We ran r2SCAN meta-GGA on GdAl2Si2 in P-3m1 and found that its largest atomic moment is 7.10 μB, its magnetisation is 0.83 T, its size of the spin polarisation at Fermi level is 18 % and its lead of parallel spins over the best other order is 4 meV per magnetic atom.
When tetragonal RbK₃Mn₂F₁₂ in P-4m2, tetragonal is calculated with r2SCAN+U (remark: the magnetic order is undecided), the largest atomic moment is 2.50 μB, the magnetisation is 0.00 T and the lead of parallel spins over the best other order is 0.0 meV per magnetic atom.
When hexagonal ScCo₃B₂ in P6/mmm, hexagonal is calculated with r2SCAN meta-GGA, the largest atomic moment is 0.54 μB and the size of the spin polarisation at Fermi level is 5 %.
We ran r2SCAN+rVV10 on rhombohedral NaRuO₂ in R-3m, rhombohedral (remark: the magnetic order is undecided) and found that its largest atomic moment is 0.68 μB, its magnetisation is 0.27 T, its size of the spin polarisation at Fermi level is 100 % and its lead of parallel spins over the best other order is 0.0 meV per magnetic atom.
When orthorhombic LiFeF₄ in Pnc2, orthorhombic is calculated with r2SCAN meta-GGA, the largest atomic moment is 3.95 μB, the magnetisation is 0.00 T and the lead of parallel spins over the best other order is -76 meV per magnetic atom.
When trigonal LiCrTe₂ in P-3m1, trigonal is calculated with r2SCAN+rVV10, the largest atomic moment is 3.19 μB, the magnetisation is 0.00 T and the lead of parallel spins over the best other order is -4 meV per magnetic atom. Experiment gives it an ordered moment of 3.09 μB (for Cr, 1.8 K, neutron powder diffraction).
We ran r2SCAN meta-GGA on triclinic RbNaCrN₂ in P-1, triclinic and found that its largest atomic moment is 1.22 μB, its magnetisation is 0.00 T and its lead of parallel spins over the best other order is -126 meV per magnetic atom.
We ran r2SCAN meta-GGA on tetragonal FeGa₂Se₄ in I-42m, tetragonal and found that its largest atomic moment is 3.31 μB, its magnetisation is 0.00 T and its lead of parallel spins over the best other order is -20 meV per magnetic atom.
We ran r2SCAN meta-GGA on BaVS3 in C2/c and found that its largest atomic moment is 1.67 μB, its magnetisation is 0.00 T and its lead of parallel spins over the best other order is -6 meV per magnetic atom.
When tetragonal Tl₂TiCl₅ in P4/mmm, tetragonal is calculated with r2SCAN+U+rVV10, the largest atomic moment is 0.82 μB, the magnetisation is 0.00 T and the lead of parallel spins over the best other order is -12 meV per magnetic atom.
We ran r2SCAN+U on monoclinic CoVF₈ in C2/c, monoclinic and found that its largest atomic moment is 3.11 μB, its magnetisation is 0.00 T and its lead of parallel spins over the best other order is -106 meV per magnetic atom.
We ran DFT (PBE) on tetragonal CdCrCl₄ in I4₁md, tetragonal and found that its largest atomic moment is 3.36 μB, its magnetisation is 0.30 T and its lead of parallel spins over the best other order is 8 meV per magnetic atom.